DFT results

wurtzite CdSe (No. 186), (0001) biaxial strain, ε = -0.8% by GGA-PBE => computed E_gap 0.64 eV; vs observed: unstrained CdSe (P63mc): band gap 1.74 eV (300 K)
CdZnTe2 (P3m1), -3% uniaxial strain along [11-20] by rev-vdW-DF2 => computed E_gap 0.35 eV
NaCl-type LiF by DFT-LDA => computed E_gap 9.64 eV; vs observed: band gap 13.7 eV (single crystal, direct)
InLiH2F2 (R3m), on the lattice of YLiH2F2 by PW91 => computed E_gap 2.52 eV
TiMo2Co2Si3 (No. 63) by GGA-PBE => computed E_gap 0.00 eV
Sr2CaPb3O9 (No. 65) by GGA-PBEsol => computed E_gap 0.00 eV
Ti2Ni2AlP (No. 160) by GGA-PBE => computed E_gap 0.35 eV
Li2CO3 (P63/mmc) by HSE06@PBE => computed E_gap 5.87 eV; vs observed: Li2CO3 (C2/c): optical gap 7.5 eV (roughly, between 7.1 and 7.6 eV by the onset's assumed shape, at 295 K, by reflection electron energy loss spectroscopy)
K2SnCl6 (No. 225), under uniaxial strain of +2.4% in the [110] direction by GW (G0W0 from PBE) => computed E_gap 4.66 eV
Pb2RuZrO6 (I4/m) by PW91 => computed E_gap 0.00 eV
YGaAl2N4 (No. 12), under uniaxial strain of -0.5% in the [100] direction by HSE06@PBE => computed E_gap 3.15 eV
TaWMo2Se8 (Pmm2), -2.4% biaxial strain in the (010) plane by GFN1-xTB (tight binding) => computed E_gap 0.00 eV
Mg6ZnO7 (No. 12), +1% biaxial strain in (100), no Poisson relaxation by GGA-PBE => computed E_gap 3.65 eV
cubic perovskite KCdF3, P = 6 GPa by GW (G0W0 from PBE) => computed E_gap 6.15 eV
B2 ScRu (No. 221), P = 2 GPa by GGA-PBE => computed E_gap 0.00 eV
In4GaYN6 (Cm) by r²SCAN => computed E_gap 0.97 eV
CuBaH3 (No. 221) by WC => computed E_gap 0.00 eV
GaAl2P3 (No. 36), Cmc21 atomic arrangement with 33% mixed pairs by r²SCAN => computed E_gap 2.11 eV
Si2GeO6 (No. 21) by GGA-PBE => computed E_gap 4.47 eV
Sr2CaCl6 (No. 139) by HSE06@PBE => computed E_gap 5.37 eV
ordered WS1.25Se0.75 (No. 8), Cm atomic arrangement with 35% mixed pairs by HSE06@PBE => computed E_gap 1.32 eV
ordered CdSn2S1.5Se1.5 (No. 10), same cell size and shape as Pb2Sn4S3Se3 by PBE0 => computed E_gap 1.19 eV
InGa3Se3S (P3m1), -1% biaxial strain in the (0001) plane by MS2 => computed E_gap 1.30 eV
Ta4NbCr3C4 (No. 6), sheared by +5.4% between the [001] and [010] axes by rev-vdW-DF2 => computed E_gap 0.00 eV
Co3NiSi8 (No. 47), (001) biaxial strain, ε = +3% by r²SCAN => computed E_gap 0.00 eV
Ga2AlInSe6 (Cm) by B3LYP => computed E_gap 1.42 eV
sinoite (Si2N2O), (001) biaxial strain, ε = -1% by HSE06@PBE => computed E_gap 6.67 eV
HfZr2VN4 (No. 99), (001) biaxial strain, ε = +2% by GGA-PBEsol => computed E_gap 0.00 eV
KLaSn2O6 (No. 123), P = 10 GPa by PBE0@PBE => computed E_gap 4.60 eV
GeHf2O6 (C222), at 1 GPa by HSE06@PBE => computed E_gap 6.13 eV
SrLaAlO4 (No. 107) by HSE06@PBE => computed E_gap 4.98 eV
HfGeO4 (No. 65) by GW (G0W0 from PBE) => computed E_gap 3.29 eV